Computed values

* MgS (space group R3m): r2SCAN V/N 22.7 Å^3/atom; vs experimental value: MgS (Fm-3m): volume = 17.61 Å³/atom (diffraction)
* γ-MoC (space group P-6m2), +3% biaxial strain in the (10-10) plane: HSE06 electronic DOS in a window of about ±0.2 eV centered on the Fermi energy 0.157 states/eV per atom, average Fermi velocity 5.936 10⁵ m/s, E_strain 45.36 meV per atom, mean in-plane normal stress in the tension-positive convention 23.55 GPa
* AlCo5Ta2 (space group C222), uniaxial strain ε = +2.4% along [100]: PBEsol+SOC electronic DOS in a window of about ±0.2 eV centered on the Fermi energy 0.972 states/eV per atom, maximum spin magnetic moment on a single atom 0.982 μ_B, maximum absolute local orbital moment 0.067 μ_B
* HfO3Sn (space group R-3c): PBEsol average ε∞ 7.282, long-wavelength refractive index n∞ averaged over polarisation directions 2.699, optical anisotropy Δn (ne − no) 0.000
* C3Pb2Si (space group P3m1): PBEsol electronic DOS in a window of about ±0.4 eV centered on the Fermi energy 0.156 states/eV per atom, maximum phonon frequency at Γ (simulation cell) 882.2 1/cm
* c-boron monoarsenide: HSE06 V/N 13.6 Å^3/atom; vs experimental value: volume = 13.63 Å³/atom (diffraction)
* Ga2SnTe4 (space group C2/m), fixed Ga2GeTe4 cell: PBEsol electronic DOS in a window of about ±0.2 eV centered on the Fermi energy 0.338 states/eV per atom
* cubic perovskite strontium ferrate(IV) (space group Pm-3m): HSE12 net magnetization 0.80 μB per atom; vs experimental value: saturation moment per atom = 0.7 μB (in a saturating field, 4 K, pulsed-field magnetization along [111])